DFT results

Al2MgBa2As4 (#12) was studied in sX-LDA, where its calculated energy gap equals 0.55 eV.
magnesium metaborate (#66) was studied in PBEsol+D3(BJ), where its calculated energy gap equals 5.75 eV.
Within HSE06, YbK2Cl4 (#139) is found to have a calculated energy gap of 2.52 eV.
Measurements on SrSi2 (P4132) find a band gap of 0.04 eV (infrared optical conductivity). Within HISS, strontium disilicide (#164) is found to have a calculated energy gap of 0.00 eV.
Zn3CoTe4 (#111) was studied in HSE06, where its calculated energy gap equals 2.22 eV.
In the lab, LiInSe2 (Pna21) shows a band gap of 2.83 eV (298 K). Within HSE06, chalcopyrite LiInSe2 (I-42d) is found to have a calculated energy gap of 2.57 eV.
Experimentally, In0.5Al0.5P (zincblende random alloy, F-43m) has a smallest direct gap of 2.6 eV (film, low-temperature optical absorption). AlInP2 (#156) (+1.5% biaxial strain in the (0001) plane) was studied in DD-RSH-CAM, where its calculated energy gap equals 2.23 eV.
Zn2CdO3 (#36) was studied in revM11, where its calculated energy gap equals 7.65 eV.